First-principles data

DFT-PBEsol predicts that TaLa₂N₃O (space group Immm, #71) has a cell volume per atom of 14.6 Å³ per atom.
hybrid DFT (HSE06) predicts that CuBGeS₄ (space group I4̄, #82) (remark: doubtful) has a mh* (harmonic average over directions) of 0.799 m_e.
hybrid DFT (HSE06) gives Pb₆SSeTe₄ (space group Cm, #8) (under biaxial strain of -1% in the (100) plane) a cell volume per atom of 32.0 Å³ per atom.
hybrid DFT (HSE06) gives CoIrZr₂ (space group R3̄m, #166) (strained +2.25% in shear between [110] and [001]) a magnetic moment of 0.00 μB/atom.
optB86b-vdW predicts that CuPdSc₂ (space group Fm3̄m, #225) has an elastic stiffness coefficient c44 of 47.49 GPa, a VRH Poisson's ratio of 0.336, a longitudinal sound velocity vl (polycrystalline) of 5.062 km/s, a polycrystalline shear wave velocity of 2.514 km/s and a Debye temperature (elastic) of 324.6 K.
MACE-MPA-0 (machine-learned potential) predicts that Co₃Ti₂Si (space group P6₃/mmc, #194) has an elastic stiffness coefficient c44 of 45.04 GPa, a VRH Poisson's ratio of 0.331, a longitudinal sound velocity vl (polycrystalline) of 6.698 km/s, a polycrystalline shear wave velocity of 3.363 km/s and a Debye temperature (elastic) of 486.9 K.
hybrid DFT (HSE06) predicts that Ga₂ZnIr₂Co₂Ru (space group P4mm, #99) has a N(E) within ~0.2 eV of EF of 0.370 states/eV per atom, a spin polarisation in the vicinity of the Fermi level of -10.25 % and a maximum site-projected spin moment of 1.800 μB.
SevenNet-0 (machine-learned potential) gives RhRu₉ (space group P6̄m2, #187) a wavenumber of the lowest-lying optical phonon at the Brillouin zone centre (negative if imaginary) of 24.66 1/cm.
PET-OMat-S (machine-learned potential) predicts that GdY2Zn6Al6 (space group Fmmm) has a cell volume per atom of 18.6 Å³ per atom.
vdW-DF-cx predicts that MoMnPb₂O₆ (space group I4/m, #87) has a N(E) within ~0.2 eV of EF of 0.268 states/eV per atom and a spin polarisation in the vicinity of the Fermi level of -67.25 %.
evGW0@PBEsol predicts that monoclinic TaBiBa₂O₆ (+1.5% axial strain in the [001] direction) has a calculated minimum direct band gap of 3.539 eV and a median photon energy hν for optical transitions of 7.984 eV. When TaBiBa2O6 (R-3) is measured, the band gap is 3.2 eV (film, 40 nm, optical absorption).
DFT (r2SCAN) predicts that MnAu₂F₆ (space group C2/m, #12) has a N(E) within ~0.2 eV of EF of 0.183 states/eV per atom, a spin polarisation in the vicinity of the Fermi level of 99.72 % and a maximum site-projected spin moment of 2.834 μB.
DFT (r2SCAN) gives Hg₃S₂Se (space group P6₃mc, #186) (ε_biax = +3% in the (0001) plane, all other strains zero) an average nearest-neighbor distance ⟨dNN⟩ of 2.638 angstrom, a distance from sulfur to the closest atom in its first coordination shell of 2.617 angstrom and a maximum distance from S to its first-shell neighbors of 2.646 angstrom.
r²SCAN+SOC predicts that ordered Mg₀.₂₅Zn₀.₇₅Se (space group P4̄3m, #215) has a CBM effective mass of 0.15 m_e.
HSE06+D3 gives SbNS₂Cl₆ (space group Immm, #71) a cell volume per atom of 27.4 Å³ per atom. Measurements on it find a volume of 26.22 Å³/atom (diffraction).
DFT (r2SCAN) gives In₂CaSe₄ (space group P4̄2m, #111) an E_form of -1.06 eV atom⁻¹.